1. NbCo3 in P63mc: revTPSS a 4.650 Å, length of lattice vector c 15.312 Å
2. LaB6 in Pm-3m, No. 221: vdW-DF-cx a 4.147 Å [experimental value: a = 4.153 Å (cubic, CsCl type)]
3. NaB15 in Imma: HSE a 5.828 Å, cell parameter along the b axis 10.246 Å, length of lattice vector c 8.390 Å [experimental value: a = 5.847, b = 10.298, c = 8.415 Å (diffraction, on the paper's own axes)]
4. rock-salt RbF: r²SCAN a 5.636 Å [experimental value: a = 5.652 Å (fcc, 298 K)]
5. Ru2Ge3 in P-4c2, No. 116: rev-vdW-DF2 a 5.753 Å, length of lattice vector c 9.317 Å [experimental value: a = 5.709 Å (tetragonal Ru2Si3 type, x-ray diffraction)]
6. Zn2MoO7Se in P21, No. 4: optB86b-vdW a 5.162 Å, cell parameter along the b axis 8.315 Å, length of lattice vector c 7.238 Å, crystallographic angle β 98.85 deg
7. monoclinic Li2ZrO3 in C2/c: optB88-vdW a 5.378 Å, cell parameter along the b axis 9.064 Å, length of lattice vector c 5.407 Å, crystallographic angle β 111.85 deg [experimental value: a = 5.422, b = 9.022, c = 5.419 Å (neutron powder diffraction, on the paper's own axes)]
8. 1T-ZrS2 in P-3m1: RPBE (remark: it relaxed far from the starting structure) a 3.720 Å, length of lattice vector c 7.674 Å [experimental value: a = 3.662, c = 5.813 Å (octahedral coordination)]
9. α-USi2: revTPSS a 3.862 Å, length of lattice vector c 14.059 Å [experimental value: a = 3.922, c = 14.154 Å (diffraction)]
10. perite BiPbO2Cl: r2SCAN+rVV10 a 5.619 Å, cell parameter along the b axis 12.311 Å, length of lattice vector c 5.569 Å [experimental value: a = 5.627, b = 12.425, c = 5.575 Å (diffraction, on the paper's own axes)]
11. K2B4O7 in P-1, No. 2: B3LYP a 6.551 Å, cell parameter along the b axis 9.783 Å, length of lattice vector c 10.505 Å, unit-cell parameter α 89.01 deg, crystallographic angle β 77.49 deg, lattice angle γ 79.10 deg
12. gamma-InSe: HSE a 4.040 Å, length of lattice vector c 27.498 Å [experimental value: a = 4, c = 24.946 Å (γ-3R, single crystal)]
13. CeCo3B2 in P6/mmm: vdW-DF-cx a 4.992 Å, length of lattice vector c 3.005 Å [experimental value: a = 5.061, c = 3.038 Å (diffraction)]
14. Li2SiO3 in Cmc21, No. 36: r²SCAN a 9.360 Å, cell parameter along the b axis 5.372 Å, length of lattice vector c 4.661 Å [experimental value: a = 9.36, b = 5.395, c = 4.675 Å (diffraction, on the paper's own axes)]
15. akimotoite (MgSiO3) in R-3: r2SCAN+rVV10 a 4.724 Å, length of lattice vector c 13.521 Å [experimental value: a = 4.746, c = 13.511 Å (akimotoite (ilmenite type), 298 K, X-ray diffraction)]
16. Sr2Si5N8 in Pmn21, No. 31: r2SCANh a 5.696 Å, cell parameter along the b axis 6.822 Å, length of lattice vector c 9.311 Å